DFT results

tetragonal TaMoW3 (space group I4mm); DFT (r2SCAN); density 16.97 g/cm³; mean distance to the nearest neighbour 2.742 Å; lattice constant a 3.184 Å; lattice constant c 15.99 Å; mean distance from the Mo site to its 8 nearest neighbours 2.745 Å
A15 V3Pd; PET-OMAD-S (machine-learned potential); shear modulus (Hill average) 89.24 GPa; Young's modulus (Hill average) 234.2 GPa; elastic constant C11 365.3 GPa; elastic constant C12 128.8 GPa; elastic constant C44 73.82 GPa; Poisson's ratio (Hill average) 0.312
monoclinic Sn4PbGeSi2 (space group Cm), (001) plane strained biaxially by +3%, remaining dimensions unchanged; DFT (r2SCAN); density of states within about 0.2 eV of the Fermi level 0.107 states/eV per atom; energy relative to the unstrained cell 18.44 meV/atom; mean in-plane stress, positive in tension 3.056 GPa
trigonal Y3Sb2Se (space group P-3m1); SCAN; volume 27.7 Å³/atom
tetragonal HfV2CN2 (space group I4mm); r²SCAN+D3(BJ)+SOC; density of states within about 0.2 eV of the Fermi level 0.525 states/eV per atom
hexagonal YFI2 (space group P63/mmc), under biaxial strain of +3% in the (11-20) plane; DFT-LDA; calculated band gap 2.43 eV
GaAl3P2Sb2 (space group Cm); DFT (PBEsol); volume 24.3 Å³/atom
scheelite-type LuVO4 (space group I41/a); DFT (r2SCAN); volume 11.3 Å³/atom [experimental value: LuVO4 (I41/amd): volume 12.80 Å³/atom (298 K, diffraction)]
SnSi7 (space group Amm2), +0.75% uniaxial strain along [001]; DFT (PBEsol) (remark: doubtful: the gap is so narrow that the bands may be crossed or inverted); calculated smallest direct gap 0.252 eV
orthorhombic CuC2N3 (space group Cmcm), under biaxial strain of +1% in the (001) plane; HSE06+D3; longest distance from N to its first shell of neighbours 1.280 Å
CdI2-type SiS2 (space group P-3m1), +0.75% uniaxial strain parallel to [11-20]; r²SCAN+rVV10; energy relative to the unstrained cell 0.611 meV/atom; uniaxial stress, positive in tension 1.479 GPa
rhombohedral Zn3Ga2O6 (space group R3m); DFT (PBEsol); formation energy -1.65 eV/atom
tetragonal LuTiSn (space group P4/nmm); DFT-LDA; density of states within about 0.2 eV of the Fermi level 0.909 states/eV per atom
rhombohedral Cd4Se3Te (space group R3m); optB88-vdW; volume 31.0 Å³/atom
rhombohedral VN2S6 (space group R3), under biaxial strain of +1.5% in the (0001) plane; r²SCAN+D3(BJ); lowest optical phonon at the zone centre (negative if imaginary) 123.7 cm⁻¹
tetragonal MgZnGeS4 (space group I-4); DD-RSH-CAM; calculated band gap 4.18 eV
monoclinic AgSn2Sb3 (space group Cc); PET-OMat-S (machine-learned potential) (remark: without LO-TO splitting); highest zone-center phonon 169 cm-1
orthorhombic LaYO3 (space group Pnma), pressurized to 6 GPa; DFT (r2SCAN) (remark: without LO-TO splitting); highest zone-center phonon 639 cm-1
cubic Ba2CrSbO6 (space group Fm-3m), (111) plane strained biaxially by +1.5%, remaining dimensions unchanged; TASK; largest spin moment on one atom 2.873 μB
rhombohedral ZnAlSbTe (space group R3m), +1% uniaxial strain parallel to [1-100]; LC-ωPBE; calculated smallest direct gap 6.309 eV
hexagonal Rb4Na2PAs (space group P-6m2), lattice parameters set to K4Na2PAs values; r²SCAN+SOC; calculated band gap 0.77 eV
half-Heusler LiZnN; PBEsol+D3 (remark: without LO-TO splitting); highest zone-center phonon 507 cm-1
monoclinic Al2Ga2N3As (space group Cm); DFT (r2SCAN); density 4.826 g/cm³; mean distance to the nearest neighbour 1.998 Å; lattice constant a 12.38 Å; lattice constant b 3.347 Å; lattice constant c 5.819 Å; β of the conventional cell 117.7 °
orthorhombic CdTa2O6 (space group Imm2); GAM; calculated band gap 2.76 eV
PtV2Si2 (space group P4/mbm); HSEsol+SOC; density of states within about 0.2 eV of the Fermi level 0.561 states/eV per atom
orthorhombic RbSr2TaO5 (space group Immm); hybrid DFT (HSE06); volume 16.1 Å³/atom
monoclinic Y2Ge2O7 (space group C2/m); MS1; formation energy -2.78 eV/atom
hexagonal Y3Au2CuAl3 (space group P-62m); DFT (PBEsol); volume 19.8 Å³/atom
ZnInAsSe (space group R3m), +0.5% biaxial strain in the (0001) plane; PBEsol+D3; energy relative to the unstrained cell 0.478 meV/atom; mean in-plane stress, positive in tension 0.589 GPa
Rb2AuI (space group Fm-3m), on the lattice of Cs2AuI; hybrid DFT (HSE06); calculated smallest direct gap 3.225 eV
tetragonal WCu4 (space group I4/m); MACE-MPA-0 (machine-learned potential) (remark: doubtful: it relaxed to a cell whose proportions differ from the given one's by over 8%; without LO-TO splitting); highest zone-center phonon 204 cm-1
Sc2InAl (space group P4/mmm); MS-B86bl; volume 21.2 Å³/atom